Calculations on InAl$_3$As$_4$ (space group P-43m, No. 215) (-0.8% uniaxial strain along [001]) with GFN1-xTB (tight binding) yield a volume of 22.6 Å³ per atom. With PET-OMAD-S (machine-learned potential), we obtain for In$_3$GaAl$_2$As$_6$ (space group Pmm2, No. 25) a volume of 25.4 Å³ per atom. Calculations on Zr$_3$TiN$_4$O$_2$ (space group Cm, No. 8) with HSE06 yield a volume of 13.0 Å³ per atom. Experiment gives YCuP2 (Cmme) a volume of 17.13 Å³/atom (diffraction). With PBEsol, we obtain for YCuP$_2$ (space group I-4m2, No. 119) a volume of 17.0 Å³ per atom. In the lab, CuGaCl4 (P-42c) shows a volume of 24.90 Å³/atom (288 K, diffraction). With BEEF-vdW, we obtain for CuGaCl$_4$ (space group I-4, No. 82) a volume of 27.3 Å³ per atom. Calculations on NiIrCo$_2$ (space group F222, No. 22) with r²SCAN+rVV10 yield a volume of 11.7 Å³ per atom. With HSE06, we obtain for CuGeSbTe (space group R3m) a volume of 27.3 Å³ per atom. Calculations on Y5LiS8 (space group I-4) with PBEsol yield a volume of 19.5 Å³ per atom.